Computed values

When β′-MoO3 (space group No. 14) is calculated with r2SCAN, the theoretical lowest direct band-gap energy E_dir is 1.954 eV. Measurements on MoO3 (orthorhombic alpha-MoO3, Pnma) find a smallest direct gap of 3.2 eV (nanostructure, diffuse reflectance spectroscopy).
We ran HSE12s on Ca1 Mg3 Se4 (space group No. 8) (-3.6% strain applied along the [010] axis) and found that its theoretical lowest direct band-gap energy E_dir is 3.547 eV.
When Ca3 F8 Pb1 (space group No. 221) (-0.8% (001) biaxial strain) is calculated with PBEsol, the theoretical lowest direct band-gap energy E_dir is 5.502 eV.
When Ba1 Hf2 O6 Pb1 (space group No. 44) is calculated with LDA, the theoretical lowest direct band-gap energy E_dir is 3.826 eV.